| Compound | Symmetry | System | Theory | Remark | Result | measured |
|---|---|---|---|---|---|---|
| KNiCrF6 | Imma | - | PBE+U | - | volume 15.4 Å³ per atom | - |
| Ga2SeS | P-6m2 | -1% biaxial strain in the (0001) plane | PET-OMat-S+D3(BJ) (machine-learned potential) | without LO-TO splitting | highest zone-center phonon 345 cm⁻¹ | unstrained GaSe0.5S0.5 (alloy, layered hexagonal, P63/mmc): highest zone-centre phonon 340 cm⁻¹ (Raman spectroscopy) |
| WV2S6 | - | sheet | PBE | - | mean distance to the nearest neighbour 2.364 Å; height between the outermost atoms 3.083 Å; lattice constant a 3.182 Å; lattice constant b 16.56 Å; mean distance from the V site to its 6 nearest neighbours 2.360 Å | - |
| Fe2NiB | Pnma | - | PBE | - | volume 9.7 Å³ per atom | - |
| InYO3 | P3m1 | - | PBEsol | - | static dielectric constant 23.6 | InYO3 (P63cm): static permittivity 10 (295 K, impedance spectroscopy) |
| Fe4Co3Ni | Cmmm | - | MEAM (force field) | - | lowest optical phonon at the zone centre (negative if imaginary) 70.08 cm⁻¹ | - |
| TlBiSe2 | R-3m | - | PBE | - | formation energy -0.45 eV per atom | - |
| cobalt ferrite | Fd-3m | under biaxial strain of +1.5% in the (001) plane | PBE+U | - | largest spin moment on one atom 4.212 μB | - |
| ordered Ge2.5Si0.5N4 | R-3m | under biaxial strain of -1.5% in the (0001) plane | HSE06@PBE | - | theoretical smallest direct gap 3.293 eV | - |
| GeSc3SbSe7 | P3m1 | - | rev-vdW-DF2 | - | volume 25.0 Å³ per atom | - |
| ZrSnSSe3 | - | two-dimensional (2D) nanosheet | PBEsol | - | work function 5.89 eV | - |
| TiNb2CN2 | P-3m1 | - | PBEsol | - | density of states within about 0.2 eV of the Fermi level 0.418 states/eV per atom; Drude plasma energy (mean over directions) 7.587 eV; Drude plasma energy (in the basal plane) 7.596 eV; Drude plasma energy (along c) 7.571 eV; resistivity times mean free path, ρλ (mean over directions) 6.526 10⁻¹⁶ Ω m²; resistivity times mean free path, ρλ (in the basal plane) 6.480 10⁻¹⁶ Ω m² | - |
| CaPbSn2O6 | P4/mmm | at p = 5 GPa | PBEsol | - | volume 12.9 Å³ per atom | - |
| ordered Hf0.5Ti0.5WSi4 | Amm2 | - | r²SCAN | - | density of states within about 0.4 eV of the Fermi level 0.383 states/eV per atom | - |
| Ga3As2Sb | P3m1 | - | PBE | - | bulk modulus 55 GPa | - |
| YCu | Pm-3m | - | WC | - | density of states within about 0.2 eV of the Fermi level 0.578 states/eV per atom; mean Fermi velocity 5.892 10⁵ m/s; Drude plasma energy (mean over directions) 5.268 eV; resistivity times mean free path, ρλ (mean over directions) 11.04 10⁻¹⁶ Ω m² | - |